Simulation summary

Compound & Space group & System & Functional & Remark & Result & experiment \\
\hline
BaCO₃ & Pnma, no. 62 & - & PBE+D4 & doubtful: it includes the strain energy of another functional's geometry & formation energy from the elements -2.31 eV atom⁻¹ & formation enthalpy -1216 kJ/mol (298 K) \\
NbAlO₄ & P-4m2, no. 115 & in the ScNbO₄ lattice & DFT (r2SCAN) & - & average nearest-neighbor distance ⟨d_NN⟩ 1.934 Å; average of the 4 shortest interatomic distances from the Al site 1.940 Å & - \\
ordered CdTe₀.₅Se₀.₅ & P-4m2, no. 115 & - & bond-order (force field) & - & cell volume per atom 30.6 A^3/atom & - \\
NiPt₃GeSi₃ & Pm, no. 6 & +3% axial strain along [001] at fixed cross-section & DFT-LDA & - & density of states within about 0.2 eV of the Fermi energy 0.314 states/eV per atom & - \\
ZnCdLi₂F₆ & R3, no. 146 & +0.8% [11-20] uniaxial strain & SevenNet-0 (machine-learned potential) & - & cell volume per atom 11.9 A^3/atom & - \\
CoMnSr₂O₆ & P4/mmm, no. 123 & - & DFT (PBEsol) & - & lattice parameter a 5.386 Å; c lattice constant 3.728 Å; crystal density 5.913 g/cm³; average nearest-neighbor distance ⟨d_NN⟩ 2.034 Å & - \\
ordered Ge₀.₂₅Si₀.₇₅ & P3m1, no. 156 & - & GFN1-xTB (tight binding) & without LO-TO splitting & top zone-centre optical mode 444 cm-1 & Ge0.25Si0.75 (diamond-type random alloy, Fd-3m): highest zone-centre phonon 502 cm⁻¹ (film, 300 K, Raman scattering) \\
CsLiH4SO5 & Cm & -3% biaxial strain in the (001) plane & HSE06@PBE & - & calculated smallest direct gap 6.388 eV & - \\
NiRuGeSi & P2₁, no. 4 & -0.5% [010] uniaxial strain & DFT (PBEsol) & - & lattice parameter a 4.643 Å; length of lattice vector b 4.612 Å; c lattice constant 4.701 Å; crystal density 8.594 g/cm³; average nearest-neighbor distance ⟨d_NN⟩ 2.398 Å; shortest Si–X distance (X in the first shell) 2.402 Å & - \\
cubic perovskite PbCsI₃ & - & - & GW (G₀W₀@LDA) & - & calculated VBM–CBM gap 1.98 eV & - \\
NiPdSi₂ & Pmn2₁, no. 31 & - & vdW-DF-C09 & - & density of states within about 0.2 eV of the Fermi energy 0.264 states/eV per atom & - \\
Zn₃SSe₂ & P3m1, no. 156 & -0.5% [1-100] uniaxial strain & DFT (PBEsol) & - & wavenumber of the lowest-lying optical phonon at the Brillouin zone centre (negative if imaginary) 47.10 cm-1; mean clamped-ion dielectric constant 6.975; directionally averaged long-wavelength refractive index 2.641 & - \\